Computed values

When a Pt_Ti^× center in half-Heusler TiPtGe (F-43m) (24-atom cell) is calculated with HSE06 hybrid DFT, the theoretical max. energy gap near E_F is 0.567 eV and the theoretical E_gap (HOMO-LUMO) is 0.175 eV.

In the lab, NiAl (Pm-3m) shows a formation enthalpy of -118.4 kJ/mol. When B2 NiAl is calculated with DFT (PBEsol), the formation enthalpy is -0.68 eV atom⁻¹.

Measurements on bulk Al2O3 (θ, C2/m) find a band gap of 7.4 eV. We ran r2SCAN meta-GGA on the (100) surface of theta-Al2O3 (C2/m) (17.4 Å film) and found that its theoretical E_gap is 5.23 eV.

When bulk GaAs0.5P0.5 (alloy, F-43m) is measured, the band gap is 2.0 eV (300 K). We ran DFT (PBEsol) on the (010) surface of ordered GaAs0.5P0.5 (Cm) (11.7 Å film) and found that its theoretical E_gap is 1.20 eV.